Compound  Space group  System  experiment  Functional  Remark  Result
CsRb3Ga4S8  C2  -  -  PET-OMat-S (machine-learned potential)  -  Hill shear modulus 6.36 GPa; modulus of elasticity (Hill average) 16.51 GPa; highest Gamma-point phonon wavenumber of the calculated cell 370.4 cm-1; excess enthalpy over a mechanical mixture of C2/c CsGaS2 and C2/c RbGaS2 2.286 meV per atom; polycrystalline Poisson's ratio ν (Hill average) 0.298; polycrystalline P-wave velocity 2.677 km s⁻¹
SnGe7  Pmm2  -  -  DFT (PBE)  -  DOS within ~0.4 eV of EF 0.058 states/eV per atom
Ge7Si5  P3m1  Sb_Si (site 4 of 5), 1-in-15 replacement  -  rev-vdW-DF2  doubtful: it includes the strain energy of another functional's geometry  substitution energy 0.86 eV
B2AsSb  R3m  (11-20) surface, 3.5 Å film  -  hybrid DFT (HSE06)  -  calculated minimum direct band gap 2.189 eV
ordered Hf0.5Ti0.5N(1 1 0) slab  P4/mmm  film 8.7 angstroms in thickness  -  DFT (LDA)  -  DOS within ~0.2 eV of EF 0.445 states/eV per atom
sodium hexafluorobismuthate(0 0 1) slab  Fm-3m  film 13.0 angstroms in thickness  -  DFT (PBEsol)  -  E_vac − E_CBM 7.04 eV
HfTiS2Se2  Pm  ultrathin sheet, N = 2 layers  -  DFT (LDA)  -  workfunction 5.63 eV
rock-salt TiN  Fm-3m  -  -  PW91  -  DOS within ~0.2 eV of EF 0.429 states/eV per atom; avg. Fermi velocity vF 6.958 10⁵ m/s
rock-salt sodium bromide  Fm-3m  -  volume 26.65 Å³/atom (305 K, diffraction)  DFT (PBE)  -  V/N 27.5 Å³ per atom
Ga3AlAs2P2(0 1 0) slab  Cm  film 3.9 angstroms in thickness  -  r2SCAN+D3(BJ)-ATM  -  E_vac − E_CBM 3.65 eV
Al2Ga2PSb3  Amm2  -  -  PET-OMAD-S (machine-learned potential)  -  ΔEf -0.16 eV per atom
GeBiSb3Se7  P3m1  -  -  r2SCAN+rVV10  -  unit-cell edge length a 4.040 Å; lattice parameter c 22.60 Å
HfSnS4  P21  Cl substituting for S (site 4 of 4), 1 in 16  -  DFT (PBEsol)  -  unit-cell edge length a 6.218 Å; unit-cell parameter b 6.216 Å; lattice parameter c 6.621 Å; average distance from the dopant site to its 3 nearest neighbors 2.683 Å; change in average atomic volume -0.030 %
TiSnS2Se2  C2/m  sheet, 1 layer  -  PBE+D3(BJ)  -  workfunction 5.84 eV
Al3P2As(0 1 0) slab  Imm2  film 11.8 angstroms in thickness  -  HSE06@PBE  -  E_vac − E_CBM 4.16 eV
titanium monosilicide(1 1 0) slab  Fm-3m  film 3.6 angstroms in thickness  -  DFT (PBEsol)  doubtful: it includes the strain energy of another functional's geometry  surface energy γ 2.05 J m-2
Ba2IrO4  I4/mmm  -  -  DFT (LDA)  -  DOS within ~0.2 eV of EF 0.477 states/eV per atom
monoclinic cobalt monogermanide(1 0 0) slab  -  film 5.7 angstroms in thickness  -  DFT (LDA)  -  workfunction 4.31 eV
Al3GaAs3Sb  Pm  -  -  DFT (PBEsol)  -  V/N 24.3 Å³ per atom
zinc-blende gallium antimonide  -  Se_Sb, 1-in-16 replacement  -  PET-OMat-S (machine-learned potential)  -  substitution energy -0.37 eV
Ruddlesden-Popper rubidium tetrachlorocadmate(1 0 0) slab  -  film 5.2 angstroms in thickness  -  DFT (r2SCAN)  -  calculated band gap Eg 4.26 eV
C15 HfFe2  -  O_i⁰, periodic cell with 24 atoms  -  DFT (PBE)  -  displacement d_max of the most displaced host atom 0.296 Å
Cs2TeSe4  C2/m  -  -  DFT (PBEsol)  -  average bond length from Cs to its 10 closest atoms 3.731 Å
CsKNiF6  F-43m  V_K⁰, periodic cell with 36 atoms  -  DFT (PBEsol)  -  average outward movement of the atoms coordinating the defect site 0.151 Å; displacement d_max of the most displaced host atom 0.165 Å